HSE03 predicts that Y$_3$ScGeBiSe$_2$ (space group Pm) has a near-Fermi-level density of states (DOS, window half-width ≈ 0.2 eV) of 0.260 states/eV per atom.
DFT (PBEsol) predicts that NaBa2PtO6 (space group P4/mmm) has a near-Fermi-level density of states (DOS, window half-width ≈ 0.2 eV) of 1.190 states/eV per atom.
DFT (PBEsol) predicts that L21 TaCo$_2$Al ((110) biaxial strain, ε = +1%) has a near-Fermi-level density of states (DOS, window half-width ≈ 0.2 eV) of 0.454 states/eV per atom, a ⟨v$_F$⟩ of 2.802 10⁵ m/s, a spin polarization ratio near the Fermi energy of 13.38 %, a largest on-site spin moment of 0.980 Bohr magnetons, a magnetocrystalline anisotropy per atom (positive favours an easy axis over an easy plane) of -0.022 meV atom⁻¹ and a MAE per unit volume (positive for easy-axis anisotropy) of -0.278 MJ/m³. Measurements on unstrained TaCo2Al (Fm-3m) find an ordered moment of 0.75 μB (for Co).
hybrid DFT (HSE06) predicts that AsAl3N2P2 (space group P3m1) has a near-Fermi-level density of states (DOS, window half-width ≈ 0.2 eV) of 0.229 states/eV per atom.